Calculated properties

Crystal & Space group & Case & Method & Remark & Result & observed \\
\hline
CoSrBaGe & Pm & 1 + 1 superlattice & DFT-PBEsol & - & formation energy -0.25 eV per atom & - \\
AgAlGaS3Br & Cm & 1 + 1 superlattice & DFT-HSE06 & doubtful & hole mass (harmonic mean over directions) 1.149 m_e & - \\
Sr2FeCuO4 & C2/m & 2 + 2 superlattice & WC & not the ground state; doubtful: it includes the strain energy of another functional's geometry & formation energy -2.06 eV per atom & - \\
PtNiGe$_4$ & P2/m & 1 + 1 superlattice & PBEsol+DMFT & - & largest lasting moment of a d shell in the paramagnet 0.035 μB; largest instantaneous moment of a d shell 0.987 μB; mass enhancement of the quasiparticles 1.036 & - \\
ScAlO3 & Pm-3m & - & DFT (LDA) & - & calculated band gap 1.42 eV & - \\
Rh$_3$Pt$_3$Zr$_4$Hf$_2$ & Pmmm & 1 + 1 superlattice & PET-MAD-S 1.6 (machine-learned potential) & - & formation energy -1.06 eV per atom & - \\
NiVGe & P-6m2 & - & OFR2 & doubtful: it includes the strain energy of another functional's geometry & formation energy -0.26 eV per atom & - \\
Ag$_3$Cu$_3$Pt$_2$ & R-3m & 2 + 2 superlattice & EAM (force field) & - & volume 14.2 Å³ per atom & - \\
tetragonal BaO2 & I4/mmm & - & DFT-HSE06 & - & calculated band gap 3.80 eV & - \\
PtIrCaSi$_2$ & P4/nmm & - & HSE12s & - & calculated band gap 0.00 eV & - \\
AuAg & P4/nmm & 4 + 4 superlattice & MACE-MPA-0 (machine-learned potential) & - & volume 18.2 Å³ per atom & - \\
Mo$_4$C$_3$ & R-3m & - & DFT-r2SCAN & - & lattice constant a 3.096 Å; lattice constant c 28.91 Å; density 8.716 g/cm³; mean distance to the nearest neighbour 2.115 Å; mean distance from Mo to its 3 nearest neighbours 2.120 Å & - \\
TiV3 & P4/nmm & - & DFT-r2SCAN & - & formation energy 0.04 eV per atom & - \\
GaNi$_2$Ba & R-3m & - & SevenNet-0 (machine-learned potential) & - & volume 21.9 Å³ per atom & - \\
RhIrCr$_2$Nb$_4$ & P4/mmm & 2 + 2 superlattice & DFT-r2SCAN & - & volume 15.3 Å³ per atom & - \\
Al$_2$HgNi$_3$ & P4/mmm & - & DFT-r2SCAN & - & density of states within about 0.4 eV of the Fermi level 0.460 states/eV per atom & - \\
AlZr$_2$HfN & Cmcm & - & HISS & - & volume 17.0 Å³ per atom & - \\
TiZrSe$_4$ & P2/m & - & TM & - & density of states within about 0.4 eV of the Fermi level 0.238 states/eV per atom & - \\
VNbAl$_2$O$_8$ & Pmma & 2 + 2 superlattice & HSE06+BSE & - & binding energy of the lowest direct exciton 1.550 eV; energy of the lowest bright exciton 3.422 eV; refractive index at 589 nm with excitons 2.105 & - \\
L12 Rh$_3$Ti & - & - & PET-OMat-S (machine-learned potential) & - & volume 14.2 Å³ per atom & volume = 13.96 Å³/atom (diffraction) \\
FeNbTa & Fmmm & - & DFT-PBEsol & - & volume 15.2 Å³ per atom & - \\
Mg$_2$Ca$_6$CN & P4/mmm & 1 + 1 superlattice & DFT-HSE06 & - & bulk modulus 41 GPa & - \\
RuCoFeCr & I-4m2 & 1 + 1 superlattice & OFR2 & doubtful & magnetic moment 0.06 μB per atom & - \\
SnNi$_2$Te$_2$ & - & atomically thin sheet, two layers, parallel, Te over Te & r2SCAN+rVV10 & - & density of states within about 0.2 eV of the Fermi level 0.600 states/eV per atom & - \\